Simulation summary

formula	symmetry	case	measured	theory	remark	result
SiC (carborundum)	P-6m2	-	SiC (R3m): volume 10.36 Å³/atom (diffraction)	rev-vdW-DF2	-	V/N 14 Å³/atom
Sc$_{2}$HfO$_{5}$	Cmc2$_{1}$	-	-	MACE-MPA-0 (machine-learned potential)	-	formation energy -3.7 eV per atom
AuCu$_{3}$In$_{4}$	P2/m	-	-	PET-OMAD-S (machine-learned potential)	-	formation energy 0.0 eV per atom
Cr$_{2}$O$_{3}$ (chromium sesquioxide)	R-3c	P = 2.5 GPa	Cr2O3 (R-3c) at ambient pressure: volume 9.62 Å³/atom (diffraction)	rigid-ion Morse (force field)	-	V/N 10 Å³/atom
BiSb (bismuth antimonide)	F-43m	-	-	DFT-PBE	-	formation energy 0.2 eV per atom
LiPd	P-6m2	-	-	DFT-PBEsol	without LO-TO splitting	top zone-centre optical mode 417 cm⁻¹
ordered In$_{0.5}$Al$_{0.5}$BN$_{2}$	P3m1	fixed GaAlB$_{2}$N$_{4}$ cell	-	PBE+D3(BJ)	-	theoretical bandgap 0.0 eV
Ta$_{2}$NbBiO$_{10}$	Amm2	-	-	PBE0	-	theoretical smallest valence-to-conduction band gap at the same k-point 3.370 eV
YSc6InN8	C2/m	+0.8% uniaxial strain along [001]	-	DFT-PBE	-	CBM effective mass 0.28 m₀
ordered MoS$_{0.25}$Se$_{1.75}$	Pm	(001) in-plane biaxial strain of -1.5%	-	DFT (LDA)	doubtful	CBM effective mass 0.52 m₀
Pb2ZrHfO6	P4mm	-	-	DFT-PBEsol	-	V/N 14 Å³/atom
Y$_{2}$TaSbO$_{8}$	Cm	-	-	optB88-vdW	-	theoretical bandgap 3.2 eV
Ti$_{3}$Co$_{3}$Ge$_{2}$Si	P-6	(0001) in-plane biaxial strain of +2%	-	PET-MAD-S 1.6 (machine-learned potential)	-	energy relative to the unstrained structure 7.200 meV per atom; average in-plane stress (tensile positive) 4.213 GPa
YGaInN3	Cm	-	-	GW (G₀W₀@PBE)	-	theoretical bandgap 2.6 eV
HgNiCl$_{4}$	-	2D sheet	-	PBEsol+U	-	net magnetic moment μ 0.3 μB/atom
β-PdZn	P4/mmm	+1% strain applied along the [100] axis	-	DFT-PBE	-	electronic DOS in a window of about ±0.2 eV centered on the Fermi energy 0.236 states/eV per atom; Fermi-surface average of v$_{F}$ 10.06 10⁵ m/s; energy relative to the unstrained structure 0.626 meV per atom; uniaxial stress (tension positive) 1.286 GPa
Ge3Si	P3m1	-4.5% biaxial strain in the (0001) plane, other dimensions held	-	DFT-PBE	-	energy relative to the unstrained structure 58.82 meV per atom; average in-plane stress (tensile positive) -10.04 GPa
NbRu2Mo	P4mm	-	-	PET-OMat-S (machine-learned potential)	-	G$_{H}$ 55.60 GPa; Young's modulus (Voigt–Reuss–Hill average) 153.6 GPa; c$_{11}$ 263.2 GPa; c$_{12}$ 221.7 GPa; c$_{13}$ 178.0 GPa; c$_{33}$ 268.2 GPa
IrCo5	C2/m	+0.5% uniaxial strain along [100]	-	SevenNet-0 (machine-learned potential)	-	energy relative to the unstrained structure 0.211 meV per atom; uniaxial stress (tension positive) 1.111 GPa
W2SSe3	P3m1	-	-	rev-vdW-DF2	-	total-energy difference E − E(ordered Pmn21) 3.470 meV per atom
TlBi	R-3m	-	-	PBEsol+D3	doubtful: it includes the strain energy of another functional's geometry	formation energy 0.0 eV per atom
TiTa$_{2}$NbC$_{4}$	Cmmm	(001) in-plane biaxial strain of +1.6%	-	DFT-PBE	-	V/N 11 Å³/atom
CoNbSi$_{2}$	Pmmm	fixed CoVSi$_{2}$ cell	-	DFT-PBE	-	electronic DOS in a window of about ±0.2 eV centered on the Fermi energy 0.516 states/eV per atom; Fermi-surface average of v$_{F}$ 2.942 10⁵ m/s; maximum spin magnetic moment on a single atom 0.000 μB
Ba2SrTi3O9	P4mm	+2.4% biaxial strain in the (001) plane	-	DFT-PBEsol	-	V/N 13 Å³/atom